DFT results

Hf6CN2 [P-31m] by r2SCAN -> formation energy -1.16 eV/atom
WC-type tantalum nitride by PBEsol -> bulk modulus 364 GPa [lab value: bulk modulus 369 GPa (powder, synchrotron XRD in a diamond anvil cell to 41 GPa)]